Formula; Symmetry; System; Functional; Remark; Result; expt.
Na3SbS4; P-43m; -; LAK; -; average electron effective mass 0.40 mₑ; -
NiPtCo2; No. 139; -2% biaxial strain in the (100) plane; rMS-RPBEl; -; net magnetic moment μ 1.2 μB per atom; -
Sb2S2Te; No. 12; -; TM; doubtful: it includes the strain energy of another functional's geometry; energy relative to the R-3m phase -2.05 meV atom⁻¹; -
antiperovskite Sc3InN; Pm-3m; -; PET-OMat-S (machine-learned potential); -; volume per atom 18 A^3/atom; volume 17.60 Å³/atom (diffraction)
LiIO3; P63; -0.8% biaxial strain in the (0001) plane; SCAN+rVV10; -; "total energy per atom referenced to zero strain 0.963 meV atom⁻¹; half-trace of the in-plane stress tensor (compression negative) -1.186 GPa"; -
Zn7Se3Te4; No. 160; -; r2SCAN meta-GGA; -; average electron effective mass 0.13 mₑ; -
PdAgSn4; P4/mmm; -; HISS+SOC; -; theoretical band gap E_g 0.0 eV; -
Bi2OS2; No. 129; -1.5% biaxial strain in the (110) plane; HLE17; -; theoretical minimum direct energy gap 1.342 eV; unstrained Bi2OS2 (tetragonal layered, CeOBiS2 type, P4/nmm): band gap 0.99 eV (powder, diffuse reflectance)